barium calcium lanthanum silicide BaCa2LaSi2 (P4/nmm, No. 129) by DFT-PBE => formation energy from the elements -0.40 eV/atom
nickeline (nickel arsenide) (P63/mmc, No. 194) by DFT-PBE => formation energy from the elements -0.28 eV/atom [experimental value: formation enthalpy -72 kJ/mol (hexagonal, 298 K)]
BaAg (Pnma) by DFT (r2SCAN) => formation energy from the elements -0.27 eV/atom
Al3LiB2O8 (Pmc21, No. 26) by DFT (r2SCAN) => formation energy from the elements -2.95 eV/atom
zirconium titanium telluride ZrTi4Te4 (I4/m, No. 87) by DFT (LDA) => formation energy from the elements -0.78 eV/atom
Li2BaPbS4 (I-42m) by r2SCAN+rVV10 => formation energy from the elements -1.30 eV/atom
LuHSe (P-6m2) by r2SCAN+rVV10 => formation energy from the elements -1.59 eV/atom
titanium nickel antimonide Ti5NiSb2 (I4/mcm, No. 140) by DFT (r2SCAN) => formation energy from the elements -0.51 eV/atom
Al11AcSiO17N2 (P63mc, No. 186) by DFT (r2SCAN) => formation energy from the elements -3.10 eV/atom
ordered BSe0.5S0.5 (P-3m1, No. 164) by r2SCAN+D4 => formation energy from the elements -0.31 eV/atom
La2Ru (Fm-3m) by DFT-PBE => formation energy from the elements -0.17 eV/atom
strontium zirconium titanium oxide Sr5ZrTi4O15 (R-3m, No. 166) by r2SCAN+rVV10 => formation energy from the elements -3.54 eV/atom
MgBiAsTe4 (C2/m, No. 12) by r2SCAN+rVV10 => formation energy from the elements -0.36 eV/atom
L12 TiPd3 (Pm-3m) by DFT (r2SCAN) => formation energy from the elements -0.65 eV/atom [experimental value: TiPd3 (P63/mmc): formation enthalpy -260 kJ/mol]
platinum niobium sulfide PtNbS2 (P-6m2, No. 187) by DFT-PBE => formation energy from the elements -0.75 eV/atom
calcium cerium bismuth oxide CaCeBi2O6 (Pm, No. 6) by DFT (r2SCAN) => formation energy from the elements -2.34 eV/atom
lanthanum copper telluride LaCuTe2 (P21/c, No. 14) by DFT (r2SCAN) => formation energy from the elements -1.19 eV/atom
Nb3Sb4Te3 (Im-3m) by DFT (r2SCAN) => formation energy from the elements -0.32 eV/atom
NaSrPd4 (Cmmm) by DFT (LDA) => formation energy from the elements -0.33 eV/atom
actinium ruthenium platinum germanide Ac2RuPtGe2 (Imm2, No. 44) by DFT (r2SCAN) => formation energy from the elements -0.86 eV/atom
intermetallic Pd2Pt3Ga (Cm, No. 8) by DFT (r2SCAN) => formation energy from the elements -0.30 eV/atom
TlBiO2 (P21/m) by r2SCAN+rVV10 => formation energy from the elements -1.10 eV/atom
RbTa2PS2 (P63/mmc) by r2SCAN+rVV10 => formation energy from the elements -1.21 eV/atom
CaSi2B2O8 (P21/c, No. 14) by DFT (r2SCAN) => formation energy from the elements -2.98 eV/atom